## Sc2PCl3 (P4/mmm, tetragonal), substitutional S on the Cl site (SCl) (4-fold site), 16.7% S doping
PBE results
remark: doubtful
DOS within ~0.4 eV of EF: 0.320 states/eV per atom

## NiCo2Ge2 (P3m1, trigonal), (11-20) face, film 3.8 angstroms in thickness
LDA results
workfunction: 4.95 eV

## ordered InTe0.5Se0.5 (P4/mmm, tetragonal), neutral antisite Se on the In sublattice (SeIn) (next to 4 Se and 2 Te), 32 atoms per supercell, pure elements as reference
PET-OMat-S (machine-learned potential) results
formation energy: 0.99 eV

## ordered Mg0.5Zn0.5Te (Pmn2_1, orthorhombic), (1 0 0) face, film 8.9 angstroms in thickness
MACE-MPA-0 (machine-learned potential) results
surface formation energy: 0.20 J m⁻²

## CdMnTi2O6 (Pc, monoclinic), substitutional Al on the Cd site (AlCd), 1 in every 4 substituted
r²SCAN results
remark: not the ground state; doubtful: the moment doesn't fit the electron count, so bands are partly filled on this k-mesh
total spin moment per cell: 20.55 μB
highest spin magnetic moment among all atomic sites: 4.060 μB

## YScAl2N4 (R-3m)
PBEsol results
atomic volume: 10.5 Å3/atom

## GeSi2N4 (P2_1/m, monoclinic), (0 1 0) face, film 5.9 angstroms in thickness
HSE06@PBE results
computed smallest direct gap: 2.956 eV

## orthorhombic SrSnO3 (Pnma, orthorhombic), (0 0 1) face, film 8.7 angstroms in thickness
PBE results
ionization energy: 5.84 eV
lab value: SrSnO3 (Pnma): ionisation energy 8.024 eV (film, 11 nm, in situ UPS)

## HfTiVN3 (Imm2), (010) surface, 4.4 Å film
PBE results
DOS within ~0.2 eV of EF: 0.469 states/eV per atom
spin polarization P close to the Fermi level: -11.21 %

## fluorite-type AuIn2, (1 1 0) face, film 11.6 angstroms in thickness
PBEsol results
surface formation energy: 0.73 J m⁻²

## CaNi2O4 (C2/c, monoclinic)
LAK results
highest spin magnetic moment among all atomic sites: 0.784 μB

## HfZrCN (P3m1, trigonal)
PET-MAD-S 1.6 (machine-learned potential) results
formation energy: -1.43 eV/atom

## hcp Ni (P63/mmc), (0001) surface, 10.0 Å film
PET-OMat-S (machine-learned potential) results
surface formation energy: 1.95 J m⁻²
lab value: Ni (Fm-3m): mean surface energy 2.28 J/m²

## Pb2Si3Ge5 (I-4m2), P substituting for Ge (site 1 of 3), 20% P
r²SCAN results
DOS within ~0.4 eV of EF: 0.235 states/eV per atom

## Pt6Ta2Si (P-6, hexagonal)
PET-OMAD-S (machine-learned potential) results
atomic volume: 15.4 Å3/atom

## PdPtSTe (Pmm2, orthorhombic)
PET-OMat-S (machine-learned potential) results
compression modulus: 86 GPa